DFT results

According to DFT (LDA), triclinic FeGe₂Te₂Se (space group P1, triclinic) (remark: not the ground state) has a calculated electronic band gap of 0.00 eV.
At the PBE+D3(BJ)+SOC level, Li5BiO (space group F-43m) (at 2 GPa) shows a calculated electronic band gap of 0.00 eV.
According to HSE06@PBE, trigonal AlGaN₂ (space group P3m1, trigonal) has a calculated electronic band gap of 3.85 eV.
According to DFT (PBE), orthorhombic SnPb₂SSe₂ (space group Immm, orthorhombic) (+0.75% uniaxial strain parallel to [100]) has a calculated electronic band gap of 0.00 eV.
According to HSE06+D3(BJ), orthorhombic CdMgHF₃ (space group Cmcm, orthorhombic) has a calculated electronic band gap of 6.03 eV.
According to hybrid DFT (HSE06), zinc-blende scandium nitride (space group F4̄3m, cubic) has a calculated electronic band gap of 3.64 eV. As measured, ScN (Fm-3m) has a band gap of 0.9 eV.
According to DFT (PBEsol), RuFe2Pd (space group P4/mmm) (-1.5% biaxial strain in the (100) plane) (remark: not the ground state) has a calculated electronic band gap of 0.00 eV.
According to DFT (LDA), spinel Y2CdS4 (space group Fd-3m) (+1.5% biaxial strain in the (001) plane) has a calculated electronic band gap of 0.81 eV.
According to AM05, tetragonal RuFe (space group P4/nmm, tetragonal) has a calculated electronic band gap of 0.00 eV.
According to hybrid DFT (HSE06), LaNbO4 (space group I41/a) (+1.5% biaxial strain in the (001) plane) (remark: doubtful: the step to a band edge, which was taken from another method's bands, may not hold here) has a calculated electronic band gap of 5.69 eV. In the lab, LaNbO4 (C2/c) shows an optical gap of 4.35 eV (from a fit that allows for excitons, at an unstated temperature, by diffuse reflectance, on a powder).
At the HSE06@PBE level, alpha-HGaO₂ (space group Pnma, orthorhombic) shows a calculated electronic band gap of 5.36 eV. When HGaO2 (Pnma) is measured, the band gap is 5.27 eV (film).
At the rev-vdW-DF2 level, orthorhombic Mo₃WTe₈ (space group Imm2, orthorhombic) (-0.5% uniaxial strain parallel to [001]) shows a calculated electronic band gap of 0.74 eV.
According to r2SCAN+D4, Bi4S3Te3 (space group C2/m) (at 3 GPa) has a calculated electronic band gap of 0.00 eV. In the lab, Bi2Te1.5S1.5 (alloy, R-3m) at ambient pressure shows a band gap of 0.2 eV (ARPES at 10-80 K).
According to DFT (LDA), trigonal TiPbCSn (space group P3m1, trigonal) (pressure: 1 GPa) has a calculated electronic band gap of 0.00 eV.
At the optB88-vdW level, tetragonal Ta₂O₅ (tantalum pentoxide) (space group I4/mmm, tetragonal) shows a calculated electronic band gap of 1.69 eV. When Ta2O5 (phase not stated) is measured, the band gap is 4.0 eV.
At the GW (G0W0 from PBE) level, tetragonal PbTiO3 (space group P4mm) (-1.2% biaxial strain in the (001) plane) shows a calculated electronic band gap of 3.32 eV.
At the DFT (r2SCAN) level, cubic PdSi (palladium monosilicide) (space group F4̄3m, cubic) (pressure: 12 GPa) shows a calculated electronic band gap of 0.00 eV. Experiment gives PdSi (B31, Pnma) at ambient pressure a band gap of 0 eV (a metal, no gap).
At the SCAN level, tetragonal TaInAg₂O₅ (space group P4mm, tetragonal) (pressure: 15 GPa) shows a calculated electronic band gap of 0.00 eV.
According to DFT (PBE), orthorhombic Zr₂CSi (space group Pmmn, orthorhombic) (pressure: 4.5 GPa) has a calculated electronic band gap of 0.00 eV.
According to MS2, SnGe6C (space group P3m1) (+3% uniaxial strain along [0001]) has a calculated electronic band gap of 0.00 eV.
At the hybrid DFT (HSE06) level, orthorhombic HfO₂ (hafnium oxide) (space group Pbcn, orthorhombic) shows a calculated electronic band gap of 6.44 eV. In experiments on HfO2 (phase not stated), the band gap is 6.0 eV (gate oxide).
According to HSE06@PBE, orthorhombic BiSbSe₃ (space group Pmc2₁, orthorhombic) has a calculated electronic band gap of 1.29 eV.
At the hybrid DFT (HSE06) level, trigonal Ga₃In₃As₄Sb₂ (space group P3m1, trigonal) (remark: doubtful: the step to a band edge, which was taken from another method's bands, may not hold here) shows a calculated electronic band gap of 0.00 eV.
At the LAK level, rhombohedral Al₂Zn₃S₆ (space group R3, rhombohedral) shows a calculated electronic band gap of 3.64 eV.